In experiments on MoRh3 (P63/mmc), the volume is 14.02 Å³/atom (diffraction). PET-OMat-S (machine-learned potential) gives D019 MoRh3 [P63/mmc] a volume of 14.3 Å³ per atom. DFT (PBEsol) gives Pb₅Se₂Te₃ [C2/m] (+0.5% (001) biaxial strain) a longest distance from Te to its first shell of neighbours of 3.262 Å and a strain normal to the (001) plane of -0.303 %. r2SCAN meta-GGA predicts that NbV4Si3 [I4/mcm] (+2.4% biaxial strain in the (001) plane) has a lattice constant a of 9.725 Å, a lattice constant c of 4.750 Å, a density of 5.631 g/cm³, a mean distance to the nearest neighbour of 2.487 Å, a shortest distance from V to its first shell of neighbours of 2.524 Å and a longest distance from V to its first shell of neighbours of 3.173 Å. HSE06@PBE gives a sheet of HgZnCl₄ (uniaxially strained in-plane by +3%, normal to a shortest lattice vector) an ionization energy of 8.56 eV. PW91 gives a sheet of TaSnS₃Se (remark: doubtful) a work function of 5.43 eV. DFT (PBEsol) predicts that Ni₃Zn₃Ge₂ [Pm] (+1.5% (001) biaxial strain) has a volume of 12.6 Å³ per atom. r2SCAN meta-GGA predicts that ZrTiGe₂Si₂ [C2] (+1% (001) biaxial strain) has a volume of 16.5 Å³ per atom. DFT (PBEsol) gives a sheet of InGaTe₂ (remark: doubtful) an ionization energy of 5.37 eV. DFT (PBE) predicts that RbCuTiN₂ [P4̄m2] (remark: doubtful: it includes the strain energy of another functional's geometry) has a formation energy of -0.71 eV per atom. DFT (PBE) predicts that ScAlO₃ (scandium aluminate) [R3c] (ε_biax = +3% in the (0001) plane, all other strains zero) has a hole mass (harmonic mean over directions) of 0.996 m_e, an energy relative to the unstrained cell of 26.84 meV/atom and a mean in-plane stress, positive in tension of 13.81 GPa. SevenNet-l3i5+D3(BJ) (machine-learned potential) gives InGa₃S₄ [P3m1] a lowest optical phonon at the zone centre (negative if imaginary) of 14.72 cm⁻¹. r2SCAN meta-GGA gives ZnTe [P63/mmc] (remark: doubtful: it includes the strain energy of another functional's geometry) an energy relative to the zinc blende structure of 359.2 meV/atom. rVV10 predicts that alpha-molybdenum trichloride [C2/m] (-2.4% (001) biaxial strain) has a longest distance from Cl to its first shell of neighbours of 2.523 Å and a strain normal to the (001) plane of 1.527 %. PBE+rVV10L gives ZrZnP [P-62m] a density of states within about 0.2 eV of the Fermi level of 0.584 states/eV per atom. MACE-MPA-0 (machine-learned potential) predicts that Ta2Mo4CN5 [P3m1] (+2% biaxial strain in the (0001) plane, other dimensions held) has an energy relative to the unstrained cell of 19.07 meV/atom and a mean in-plane stress, positive in tension of 13.64 GPa. LAK gives Pt₄GeSi [P6̄] a theoretical band gap of 0.00 eV.